DFT results

| formula | symmetry | experiment | functional | remark | result |
|---|---|---|---|---|---|
| hexagonal Laves phase LaOs2 | - | LaOs2 (Fd-3m): volume = 19.29 Å³/atom (diffraction) | r2SCAN+D3 | - | volume per atom 18.9 Å3/atom |
| CuCrO2 (copper chromium oxide) | R-3m, rhombohedral | - | PBEsol+U, on the crystal relaxed again in that, with a U of 2.8 eV on Cr | the highest of several in any direction | LO phonon frequency at Γ 744 1/cm |